{"formula": "AgAuSSe", "sg": "R3m", "case": "(11-20) surface, 8.0 Å film", "xc": "DFT-PBEsol", "remark": "doubtful: it includes the strain energy of another functional's geometry", "surface formation energy [J/m2]": 0.20}
{"formula": "Ge₂Si₅Sn₃", "sg": "Cm", "xc": "RPBE", "mean atomic volume [Å3/atom]": 26.1}
{"formula": "Ge₂N₂O", "sg": "Cmc2₁", "xc": "DFT-PBEsol", "mean atomic volume [Å3/atom]": 14.0, "lab value": "volume = 13.68 Å³/atom (diffraction)"}
{"formula": "Fe2P-type Pt2Ge", "sg": "P-62m", "case": "(10-10) surface, 17.6 Å film", "xc": "DFT-PBE", "N(E) within ~0.2 eV of EF [states/eV per atom]": 0.269}
{"formula": "GeSbScTe₄", "sg": "R3m", "case": "V(Te)⁰ (next to 3 Sb and 3 Sc), supercell of 28 atoms", "xc": "DFT (LDA)", "remark": "doubtful", "N(E) within ~0.4 eV of EF [states/eV per atom]": 0.317}
{"formula": "Si", "sg": "Ia3̄", "xc": "DFT (LDA)", "mean atomic volume [Å3/atom]": 17.9, "lab value": "volume = 18.26 Å³/atom (diffraction)"}
{"formula": "HfNb2TiSi4", "sg": "R3m", "case": "neutral Nb vacancy (site 1 of 2), 32-atom cell", "xc": "DFT-PBEsol", "N(E) within ~0.4 eV of EF [states/eV per atom]": 0.531}
{"formula": "Cs₃K₂Cl₅ (cesium potassium chloride)", "sg": "P4/mmm", "case": "(110) surface, t_film = 8.6 Å", "xc": "BLYP", "remark": "doubtful: it includes the strain energy of another functional's geometry", "surface formation energy [J/m2]": 0.12}
{"formula": "intermetallic La₃Y", "sg": "P6₃/mmc", "case": "Lu(Y), 1 out of 6", "xc": "WC", "N(E) within ~0.4 eV of EF [states/eV per atom]": 1.724}
{"formula": "intermetallic La₂MnGa₆", "sg": "Fm3̄m", "xc": "PW91", "N(E) within ~0.2 eV of EF [states/eV per atom]": 0.338, "DOS spin polarization near EF [%]": 1.61, "maximum local spin moment [μ_B]": 3.146}
{"formula": "Pd₂InSb (palladium indium antimonide)", "sg": "Pmn2₁", "case": "(100) surface, t_film = 5.9 Å", "xc": "DFT-PBE", "remark": "doubtful: it includes the strain energy of another functional's geometry", "surface formation energy [J/m2]": 0.96}
{"formula": "PdTe2", "sg": "P-3m1", "case": "(10-10) surface, 7.1 Å film", "xc": "DFT-PBE", "surface formation energy [J/m2]": 0.28}
{"formula": "SrCu2O3", "sg": "Cmmm", "case": "neutral O vacancy (6-fold site), 36-atom cell, from the pure elements", "xc": "DFT-r2SCAN", "ΔEf [eV]": 3.45}
{"formula": "AlSb (aluminum antimonide)", "sg": "F4̄3m", "case": "(110) surface, t_film = 17.4 Å", "xc": "SevenNet-l3i5+D3(BJ) (machine-learned potential)", "surface formation energy [J/m2]": 0.68}
{"formula": "MoReS₄ (molybdenum rhenium sulfide)", "sg": "Cm", "xc": "rVV10", "N(E) within ~0.2 eV of EF [states/eV per atom]": 0.442}
{"formula": "Y₂AlGaO₆ (yttrium aluminum gallium oxide)", "sg": "R3", "xc": "DFT-PBEsol", "average electronic part of the relative permittivity": 4.366, "orientationally averaged refractive index in the long-wavelength limit": 2.089, "optical anisotropy Δn (ne − no)": -0.062}
{"formula": "MgCdZnTe3", "sg": "P3m1", "case": "neutral Cd vacancy, 24-atom cell, from the pure elements", "xc": "DFT (LDA)", "ΔEf [eV]": 2.33}
{"formula": "Si11C", "sg": "Cm", "xc": "DFT-r2SCAN", "lattice parameter a [Å]": 13.85, "b [Å]": 3.699, "cell parameter along the c axis [Å]": 8.899}
{"formula": "intermetallic RuCoGaAl(110) surface", "sg": "P4mm", "case": "t_film = 8.4 Å", "xc": "DFT-PBE", "N(E) within ~0.2 eV of EF [states/eV per atom]": 1.006}
{"formula": "Ga₂SSe", "sg": "P3m1", "case": "As(Se) (site 1 of 2), 1 out of 8", "xc": "PBE+D3(BJ)", "lattice parameter a [Å]": 3.722, "cell parameter along the c axis [Å]": 15.22, "mean dopant-site bond length (CN = 3) [Å]": 2.401, "change in average atomic volume [%]": -1.095}
{"formula": "cubic GaP(110) surface", "case": "t_film = 9.7 Å", "xc": "DFT (LDA)", "surface formation energy [J/m2]": 1.01, "lab value": "surface energy = 0.94 J/m² ((110) face, fracture energy, fracture experiments)"}
{"formula": "AsIn₂P", "sg": "R3m", "xc": "DFT-HSE06", "theoretical minimum direct energy gap [eV]": 0.595}
{"formula": "rock-salt MgO", "case": "As(O), 1 out of 16", "xc": "r2SCAN+D4", "net spin magnetization integrated over the cell [μ_B]": 1, "maximum local spin moment [μ_B]": 0.330}
{"formula": "AlGaPSb(112̄0) surface", "sg": "P3m1", "case": "t_film = 6.1 Å", "xc": "DFT-PBEsol", "theoretical energy gap [eV]": 0.38}